TiSn3S6Te2 in P3m1, phosphorus at the sulfur position (site 3 of 6), 1 of 24 replaced by HSE06+D3(BJ) → density of states within about 0.4 eV of the Fermi level 0.117 states/eV per atom
BiGaSe3(110) slab in P21/m, film thickness 13.9 Å by r2SCAN → electron affinity 4.64 eV
CsCdN3O6 in R3, neutral nitrogen vacancy, 33-atom supercell, referenced to the pure elements by SevenNet-l3i5 (machine-learned potential) → defect formation energy 1.51 eV
ZnAl2Se3Te in P1, neutral aluminum vacancy (site 2 of 2), 35 atoms/cell by r2SCAN → net spin moment of the cell 1 μB, largest spin moment on one atom 0.298 μB
Ta5NbMo6(001) slab in Immm, film thickness 6.8 Å by HSE06 → work function 4.80 eV
ordered CsPbI0.5Br2.5 in Cm by rSCAN (remark: doubtful: it includes the strain energy of another functional's geometry) → energy of formation -1.53 eV/atom
La2CoAlO6 in R-3, (11-20) surface, 10.7 Å film by PBEsol → electron affinity 4.65 eV
Sn6Se4S in C2 by r2SCAN → density 5.922 g/cm³, mean distance to the nearest neighbour 2.790 Å, lattice constant a 7.012 Å, lattice constant b 13.19 Å, lattice constant c 6.996 Å, β of the conventional cell 113.2 °
Ca4N2ClI in R-3m, (11-20) surface, 3.7 Å film by SOGGA → electron affinity 1.81 eV
WRh6Sn in P4/mmm, neutral W vacancy, 32-atom cell by PBEsol → density of states within about 0.4 eV of the Fermi level 0.897 states/eV per atom
Li3Tl2Br5 in C2/m by HSE06 → shortest distance between two atoms 2.511 Å
Ta3WC3 in R3m by PBEsol → lowest optical phonon at the zone centre (negative if imaginary) 69.92 cm⁻¹
V6PtIn in Pm-3, gold at the platinum position, 1 of 4 replaced by HSE06 → density of states within about 0.4 eV of the Fermi level 0.732 states/eV per atom
Nb2CrMn in P4/mmm by HSE12 → density of states within about 0.4 eV of the Fermi level 0.510 states/eV per atom
V4Cr5(110) slab in I4/mmm, film thickness 12.2 Å by r2SCAN → density of states within about 0.2 eV of the Fermi level 0.876 states/eV per atom
CoNiCu2 in R-3m, (11-20) surface, 3.7 Å film by optB88-vdW (remark: doubtful: it includes the strain energy of another functional's geometry) → surface energy 2.37 J/m2
ScInGaN3 in C2, neutral indium vacancy (site 1 of 2), 36 atoms/cell by r2SCAN+D3(BJ)-ATM → net spin moment of the cell 2.913 μB, largest spin moment on one atom 0.421 μB
stannite-type Cu2ZnSnS4, rhodium at the tin position, 1 of 5 replaced by PBEsol → substitution energy 1.29 eV
RaAg2SnSe4 in I222, (100) surface, 10.5 Å film by HSE06 → mean distance to the nearest neighbour 2.692 Å, distance between the film's outermost nuclei 10.16 Å, shortest distance between two atoms 2.532 Å
Pd3In7 in Im-3m, arsenic at the palladium position, 1 of 12 replaced by PBEsol → substitution energy 2.08 eV
WZ InP, copper at the indium position, 1 of 24 replaced by PBEsol → calculated widest gap near the Fermi level 0.575 eV, calculated gap between filled and empty levels 0.000 eV; vs experiment: InP (P63mc): band gap 1.42 eV (nanostructure, 300 K, photoluminescence)
Fr2AgInCl6 in Fm-3m, neutral In vacancy, 40-atom cell, from the pure elements by LDA (remark: doubtful: it includes the strain energy of another functional's geometry) → defect formation energy 4.46 eV
Nb2Co3Cu in R-3m, neutral copper vacancy, 24 atoms/cell by PBEsol+DMFT → largest lasting moment of a d shell in the paramagnet 0.503 μB, largest instantaneous moment of a d shell 1.771 μB
V10Mo(001) slab in C2/m, film thickness 5.6 Å by HSE06 (remark: doubtful: it includes the strain energy of another functional's geometry) → surface energy 3.12 J/m2